DFT results

the gas-phase ligand exchange SiF4 + SiH2Cl2 → SiClF3 + SiH2ClF by CCSD(T)//ωB97X-D3(BJ) (remark: not checked against measurements) → singlet TS enthalpy relative to isolated reactants (T = 298 K) 167.6 kJ/mol
clean Cu(110) surface, surface Cu atom (bonded to 11 Cu; 1.1 Å below the surface's top heavy atom; one of 12 alike) by RPBE ΔSCF on r2SCAN+rVV10 geometries → Cu 2p3/2 XPS peak position on a Fermi-referenced binding-energy scale calibrated with one measured line 932.72 eV, Cu 2p3/2 core-level shift with respect to the substrate line -0.09 eV
Pd2As (Cmc21), r2SCAN structure, axes a < c < b by r2SCAN + Boltzmann transport with a constant mean free path (remark: not checked against measurements) → transverse orbital magnetoresistance Δρ/ρ at Bλ = 100 T nm (averaged over three axes) 2.4 %, transverse orbital magnetoresistance Δρ/ρ at Bλ = 1000 T nm (averaged over three axes) 79 %, three-axis-averaged longitudinal orbital magnetoresistance at Bλ = 100 T·nm 1.1 %, three-axis-averaged longitudinal orbital magnetoresistance at Bλ = 1000 T·nm 21 %
(2×1) Si(001) with H termination everywhere else, band of the rock of SiH2 bonded to C and Cl (mixed with the antisymmetric Si-C stretch of C bonded to four Si; skeletal bend at Si bonded to C, Cl and two Si; one mode per cell) at the reacting site after the step SiH2Cl2(g) → SiH2Cl* + Cl* (at the two atoms of one dimer (bare Si and bare C)), 2.4 nm² per periodic cell by rev-vdW-DF2 (remark: not checked against measurements; the product may have lower forms) → IIR per cell (E ⊥ surface) 0.0 km/mol
HfSiO4 (I41/amd), B on Si's site next to F on O's site, charge 0, Cs symmetry, local vibrational mode: the 2nd highest of 3 by PBEsol at r2SCAN's lattice (remark: its lab check passed, but had no case like this; may lie within the host's longitudinal optical band) → ν_harm 1127 cm-1
V_O near the a-HfO₂/a-InGaZnO₄ interface, 0.5 Å into the amorphous InGaZnO4 from interface 2, total charge +1, reaction: H in the O vacancy → the vacancy + H on a nearby anion by r2SCAN + harmonic transition-state theory (remark: one path at one site in one model; only H's modes are counted; no tunnelling; not checked against measurements) → forward H/D kinetic isotope effect at 125 °C 1.6, forward H/D kinetic isotope effect at 400 °C 1.5
amorphous In-Ga-Zn oxide (In:Ga:Zn = 2:1:2), Ga atom (bonded to 4 O; 3.39 Å from the defect) at an O vacancy (charge +2; the missing O was bonded to 1 In, 1 Ga and 1 Zn; nearest metals Zn at 2.3 Å, Ga at 2.7 Å, In at 3.0 Å, In at 3.1 Å and Ga at 3.4 Å) by HSE06 on r2SCAN geometries (remark: such values missed their lab check; a learned potential made the glass) → C_Q(⁷¹Ga) 19.3 MHz
clean GaP(110), reaction Bi (adatom) + P (top layer) → Bi (top layer) + P (adatom) (an adatom's exchange into the top layer), 1.25 nm² cell by r2SCAN+rVV10 → νi(TS), lower bound 102 cm-1
F2 adsorbed on θ-TaN(0001), with a full layer of NH in the places of the next N, coverage 1.12 per nm², reacted: split into 2 × F (on Ta), 1 F-F bond opened by rev-vdW-DF2 (remark: not checked against measurements; an idealized termination) → reactive adsorption energy relative to the gas-phase molecule (negative = exothermic) -6.65 eV
ScSi (No. 63), (010) slab, outer planes as cut: Si/Si/Sc/Sc at depths of 0.0/1.6/2.2/4.4 Å, axes: 4.0 × 9.9 × 3.7 Å by optB88-vdW//rev-vdW-DF2 (remark: not checked against measurements) → specific surface energy (at mid-range chemical potentials) 2.44 J m⁻²
gaseous Ni(NMe2)2⁺, doublet, cation of: bis(dimethylamido)nickel by PBE0-D3(BJ)//ωB97X-D3(BJ) (remark: a ground state's spin is unsure) → quartet-state electronic energy with respect to the doublet state 0.08 eV
dried amorphous SiO₂ surface with strained, exposed Si and a free OH density of 1.4 nm⁻², C atom (bonded to 2 H and 2 C) of intact adsorbed EtCOOH, 0.69 nm⁻² coverage by PBEsol ΔSCF on r2SCAN+rVV10 geometries (remark: not checked against measurements; one small patch, and a learned potential made the glass; the surface is metastable, as it has a lower form; at best metastable, as a reacted form is lower) → core-level C 1s binding-energy shift (relative to C bonded to 2 H and 2 C in gaseous EtCOOH) 0.55 eV
amorphous Si₃N₄ with 4.3×10¹⁴ cm⁻² NH₂ and 4.3×10¹⁴ cm⁻² NH, reaction N-H* + HfCl4 → N-HfCl3* + HCl at a full inhibitor layer of methanesulfonic acid (bound by MeSO3H + NH2* → CH3SO3* + NH3; 3.4 per nm²), less one molecule per cell,, 1.16 nm² surface unit cell, gas-phase pressure of 10 Pa by transition-state theory on HSE06-D3(BJ)//r2SCAN+rVV10 (remark: not checked against measurements; an unconfirmed saddle; its edge-sharing tetrahedra may be unusually reactive; one patch of a glass that a learned potential made; the slab has a lower form; with estimated vibrations) → log10 of the net rate per site in s⁻¹ at 150 °C, ignoring competing reactions -1.6, log10 of the net rate per site in s⁻¹ at 250 °C, ignoring competing reactions 0.4, log10 of the net rate per site in s⁻¹ at 350 °C, ignoring competing reactions 0.3
Pd5TlAs (P4/mmm) by DFT-r2SCAN → a-axis length 4.033 Å, cell length c 7.107 Å [experiment: a = 4.001, c = 7.043 Å (powder XRD)]
Ge–O bond cleavage in Ge(OH)F₂-OGe(OH)₃ (a cluster model of GeO₂) by H₃PO₄ in aqueous solution, extra explicit waters: 3, etchant: 1 M, mechanism: associative by ωB97M-V/SMD//B3LYP-D4 (remark: this method missed its lab check) → electronic part (gas phase) of the Gibbs activation barrier at 25 °C -30.8 kJ/mol, ΔΔG‡_solv (continuum model, 25 °C) 70.1 kJ/mol, ΔZPE‡ at 25 °C -3.1 kJ/mol, thermal enthalpy term ΔH‡_therm of the Gibbs energy of activation at 25 °C -2.4 kJ/mol, contribution of the entropy of activation to ΔG‡ at 25 °C (−TΔS‡) 3.6 kJ/mol
F-for-O substitution in amorphous In-Zn oxide with 2 In to every 1 Zn, first shell of the O site before the defect is introduced: Zn at 1.98 Å, In at 2.12, 2.12 and 2.59 Å by HISS (remark: a learned potential made the glass; not checked against measurements; one site in one model) → ΔE_rxn of O vacancy filling (½F₂ reference, charge 0 → +1, EF = EC, negative when favored) -6.09 eV, ΔE_rxn of O vacancy filling (½F₂ reference, charge +2 → +1, EF = EC, negative when favored) -5.04 eV
amorphous In-Ga-Zn oxide (In:Ga:Zn = 3:2:1), Zn atom (bonded to 4 O; 3.68 Å from the defect) at interstitial H (charge +1; as a hydroxyl; nearest metals Ga at 2.4 Å, Zn at 2.5 Å, Ga at 3.1 Å, In at 3.2 Å and Zn at 3.7 Å) by HSE06 on r2SCAN geometries (remark: such values missed their lab check; a learned potential made the glass) → electric quadrupole interaction constant C_Q(⁶⁷Zn) 20.9 MHz
bare TiN(100) surface, bis(cyclopentadienyl)dihydridomolybdenum adsorbed on a full inhibitor layer of acetic acid (bound by AcOH → C2H3O2* + ½ H2; 5.6 per nm²), in-plane cell area 1.78 nm² by transition-state theory on r2SCAN+rVV10 (remark: not checked against measurements; with estimated vibrations) → molecular desorption activation energy from the local Arrhenius slope at 250 °C 0.44 eV, log₁₀ of the Arrhenius prefactor for desorption of the intact molecule, in s⁻¹, at 250 °C 17.0, common logarithm of k_des in s⁻¹ for the molecularly adsorbed species leaving intact at 150 °C 11.8, common logarithm of k_des in s⁻¹ for the molecularly adsorbed species leaving intact at 250 °C 12.8
reaction C₂HF₅(g) + e⁻ → C₂F₅⁻(g) + H(g), parent molecule: pentafluoroethane by B2GP-PLYP-D3(BJ)//ωB97X-D3(BJ) (remark: not checked against measurements) → thermochemical threshold Eth(0 K) 2.49 eV
Cl substituting for one W atom at a depth of 4.6 Å in W(100) by BEEF-vdW on rescaled rev-vdW-DF2 geometries (remark: the same calculation in rev-vdW-DF2 missed its lab check on pure metals) → reaction energy for substituting Cl for W, consuming HCl(g) and yielding ½ H₂(g) and W(s) 5.63 eV
Si₂W (No. 139), diffusion of interstitial boron, along the [001] axis of maximum diffusivity by r2SCAN + harmonic transition-state theory (remark: not checked against measurements; most of the impurity would be trapped at vacancies, so a measured diffusivity would be lower) → common logarithm of the diffusion constant in m² s⁻¹ at 100 °C -33.6, common logarithm of the diffusion constant in m² s⁻¹ at 400 °C -21.3, common logarithm of the diffusion constant in m² s⁻¹ at 800 °C -15.6, Arrhenius activation energy Ea of diffusion at 400 °C 2.05 eV, log10 D0 (D0 in m²/s, T = 400 °C) -6.0
isolated slab with 8 metal-atom layers built from bulk ferroelectric Pca21 Hf₀.₅Zr₀.₅O₂ in the (011) orientation, polar axis c, Hf and Zr in alternate planes, in-plane lattice relaxed, with areas as cut, with 1 × (OH⁻ added on the positive face and H⁺ added on the negative face) per 37 Å² cell by PBEsol on r2SCAN+rVV10 geometries (remark: not checked against measurements; sensitive to the arrangement of H) → vacuum level difference between the polar faces (positive minus negative) 0.88 eV
wurtzite GaN alloyed with Y at 33.3% of the cation sites, (0001) growth plane, -1% biaxial strain, disorder represented by a single quasi-random Ga₃₂Y₁₆N₄₈ supercell by DFT-r2SCAN (remark: not checked against measurements) → a-axis lattice parameter 3.371 Å, cell length c 5.371 Å
HfN (No. 225), V_N–O complex, O coordinated by 6 Hf by PBEsol on rescaled r2SCAN geometries (remark: not checked against measurements) → interstitial O–vacancy binding energy without zero-point correction (positive = attractive) 3.94 eV, Eb(O–vacancy) for interstitial O (positive = bound, incl. r²SCAN ZPE) 4.01 eV
Ir(111), with a quarter layer of O in fcc hollows (2×2), surface Ir atom (bonded to 9 Ir, and to Cl of the adsorbate; 1.2 Å below the adsorbate-free surface's top heavy atom; one of 3 alike) beside reacted Cl2 (split into 2 × Cl (on Ir)), coverage 0.98 per nm² by r2SCAN+rVV10 (remark: other products may be lower) → length of the shortest iridium–iridium bond 2.68 Å, d_max(Ir–Ir) 2.75 Å, Ir–Cl bond length to the adsorbate 2.29 Å
indium gallium oxide (amorphous, 1 In per 2 Ga), Ga atom (bonded to 5 O; 3.54 Å from the defect) at an O vacancy holding two H (charge +2; as one H on metal and a hydroxyl; the missing O was bonded to 1 In and 2 Ga; nearest metals Ga at 1.8 Å, In at 2.1 Å, Ga at 2.2 Å, In at 3.3 Å and Ga at 3.6 Å) by LAK on r2SCAN geometries (remark: such values missed their lab check; a learned potential made the glass; the structure isn't a minimum in HSE06) → C_Q(⁷¹Ga) 14.3 MHz
gallium zinc oxide (amorphous, 2 Ga per 1 Zn), Ga atom (bonded to 5 O at 1.87 to 2.19 Å), defect-free quenched configuration #1 by DFT-r2SCAN (remark: such values missed their lab check; a learned potential made the glass) → C_Q(⁷¹Ga) 8.2 MHz, quadrupole asymmetry parameter η 0.40
native copper oxide modeled as Cu₂O(100) with 5.6 bridging OH nm⁻², reaction Hf(NMe2)4 → Hf(NMe2)3* + NMe2* (Hf(NMe2)4 = tetrakis(dimethylamido)hafnium) at a full inhibitor layer of acetylacetone (enol) (bound by Hacac + OH* → C5H7O2* + H2O; 2.8 per nm²), in-plane cell area 1.43 nm² by r2SCAN+rVV10 (remark: not checked against measurements; in the adsorbed product the ligand only bridges to the surface) → ΔEr for forming the adsorbed products from the non-interacting reactants 1.54 eV
alpha-Al₂O₃ (No. 167), point defect Rh_Al, ground-state configuration in each charge state by DFT-HSE06 (remark: the supercell may bias an open shell's anisotropy; not checked against measurements) → lowest of the three principal elastic dipole components, charge +1, Fermi level pinned to the VBM (positive = lattice dilation) 5.8 eV, second-largest principal value of the elastic dipole tensor Pij at q = +1 with the Fermi level at the valence band edge (positive sign for expansion) 5.8 eV, largest principal value of the elastic dipole tensor in charge state +1 with the Fermi level at the VBM (positive for lattice expansion) 13.1 eV
Fe3C-type Pt₃Si, r²SCAN meta-GGA geometry, axes labelled b, a, c from longest to shortest by r2SCAN+SOC → ⟨vF⟩ 3.99 ×10⁵ m/s
bare NiAl(110) surface, C atom (bonded to 3 H and C; one of 4 alike) of intact adsorbed SiH3(NiPr2), 1.08 nm⁻² coverage by RPBE ΔSCF on r2SCAN+rVV10 geometries (remark: its lab check passed, but had no case like this; partly dissociated, with a bond stretched by over 18%; the hole is probably overscreened in this small cell) → C 1s XPS peak position on a Fermi-referenced binding-energy scale calibrated with one measured line 284.64 eV
lanthanum and tantalum co-doped HfO₂, antipolar orthorhombic phase (Pbca), at 3.12% and 3.12% of cation sites, respectively, stress-free, Hf₃₀LaTaO₆₄ SQS supercell, one configuration by r2SCAN+rVV10 (remark: not checked against measurements) → relative energy (polar Pca2_1 phase = 0) -20.2 meV per formula unit